tetragonal Sr2PBr (I41/amd, #141) by LDA → Debye temperature Θ_D from the average sound velocity 264.7 K
tetragonal MgZn4Se5 (I-4m2, #119) by r2SCAN → lowest optical phonon frequency at Γ (imaginary shown as negative) 49.14 1/cm, one-third of the trace of the high-frequency dielectric tensor 5.893, static refractive index n(0) averaged over directions 2.428, signed birefringence (n_ε − n_ω) -0.027
triclinic WHfTiO6 (P1, #1) by MACE-MPA-0 (machine-learned potential) → volume 22.2 A^3/atom
cubic MgAu2Al (Fm-3m, #225) by HSE06 → N(E) within ~0.2 eV of E_F 0.219 states/eV per atom, mean carrier speed at the Fermi energy 15.20 10⁵ m/s
tetragonal CaAuHg3 (I4mm, #107) by HSE06 → E_form -0.34 eV per atom
rhombohedral TlAsF6 (R-3, #148), (11-20)-plane biaxial strain: -1.5% by PET-OMat-S (machine-learned potential) → energy relative to the unstrained structure 0.591 meV/atom, average in-plane stress (tensile positive) -0.447 GPa
orthorhombic CoBiSe (Pmn21, #31), fixed CoBiTe cell by r²SCAN+rVV10 → N(E) within ~0.2 eV of E_F 0.353 states/eV per atom
tetragonal BaMn2Sn2 (I4/mmm, #139) by HSE06 → E_form -0.46 eV per atom
trigonal GaAlAsN (P3m1, #156) by PET-OMAD-S (machine-learned potential) → stiffness matrix element C44 31.64 GPa, isotropic Poisson ratio (VRH) 0.379, empirically predicted hardness H_V 3.714 GPa, v_L (polycrystal) 5.194 km s⁻¹, transverse elastic wave velocity in the polycrystal 2.296 km s⁻¹, Debye temperature Θ_D from the average sound velocity 302.9 K
Sr2Sn (Fm-3m) by SCAN → E_form -0.70 eV per atom
SrCu2O2 (I41/amd), +2% uniaxial strain along [001], other dimensions held by B1WC → theoretical lowest direct bandgap 3.113 eV [experiment: SrCu2O2 (I41/amd): band gap 3.2 eV (p-type)]
orthorhombic Sc2BiSbO8 (Immm, #71) by MACE-MPA-0 (machine-learned potential) → volume 12.8 A^3/atom
trigonal ZrSn2S2Se4 (P3m1, #156), +2.4% axial strain along [0001] at fixed cross-section by MACE-MPA-0+D3(BJ) (machine-learned potential) → energy relative to the unstrained structure 1.312 meV/atom, stress along the uniaxial loading direction (positive for tension) 0.703 GPa
tetragonal Y3AgAuIn (I4/mmm, #139) by optB86b-vdW (remark: doubtful: it includes the strain energy of another functional's geometry) → E_form -0.61 eV per atom
MgHgBeS3 (Imm2), -3% biaxial strain in the (001) plane by PET-OMAD-S (machine-learned potential) (remark: without LO-TO splitting) → highest optical phonon frequency at Γ 558 1/cm
BaZrSe3 (Pm-3m) by PBEsol → theoretical band gap 0.00 eV
IrRh2Zn (Cmmm) by PBEsol+DMFT → theoretical band gap 0.00 eV
rhombohedral Y6WO12 (R-3, #148), +3% biaxial strain in (11-20), no Poisson relaxation by optB88-vdW → theoretical band gap 3.25 eV
monoclinic Ba2Nb2O7 (C2/m, #12), 16 GPa by HSE06 (remark: without LO-TO splitting) → highest optical phonon frequency at Γ 880 1/cm
orthorhombic Cu2GeS3 (Imm2, #44) by HSE06 (remark: doubtful) → theoretical band gap 0.64 eV [experiment: Cu2GeS3 (Cc): band gap 1.65 eV (powder, 295 K, quantum-efficiency edge)]
monoclinic Mg2Cd2STe3 (Cm, #8), -3.6% biaxial strain in (001), no Poisson relaxation by PBEsol (remark: without LO-TO splitting) → highest optical phonon frequency at Γ 351 1/cm
monoclinic GaSbO4 (P21/c, #14) by PBEsol (remark: doubtful) → static k value 13.9
tetragonal Pd2PtSn (P4/mmm, #123), (001)-plane biaxial strain: -3% by MS-B86bl (remark: doubtful: the average over energy may be far from the value at the Fermi level itself, and can even change the other way) → N(E) within ~0.2 eV of E_F 0.301 states/eV per atom
BiSb3Se6 (Pm) by r²SCAN+D3(BJ) → lowest optical phonon frequency at Γ (imaginary shown as negative) 42.69 1/cm